According to PET-OMAD-S (machine-learned potential), Pt1 Si1 Ta1 (Pnma) has a volume of 15 Å³ per atom.
At the SevenNet-l3i5 (machine-learned potential) level, Al7 Co1 Ni4 Pt2 (Pm) (remark: doubtful: it relaxed to a cell whose proportions differ from the given one's by over 8%) shows a volume of 13 Å³ per atom.
At the HSE06 level, Nb2 Ta3 Te4 (Cm) shows a volume of 21 Å³ per atom.
According to SevenNet-0 (machine-learned potential), zircon-type holmium arsenate has a volume of 13 Å³ per atom.
According to r2SCAN, Y1 Zn6 Zr1 (P-6m2) has a volume of 17 Å³ per atom.
At the PBEsol level, Pt5 Rh1 (Cmmm) shows a volume of 15 Å³ per atom.
In the lab, PbO (P4/nmm) shows a volume of 19.63 Å³/atom (78 K, diffraction). According to r2SCAN+rVV10, lead(II) oxide (Pnma) has a volume of 19 Å³ per atom.
According to r2SCAN+rVV10+SOC, Au8 In1 (I4/mmm) has a volume of 17 Å³ per atom.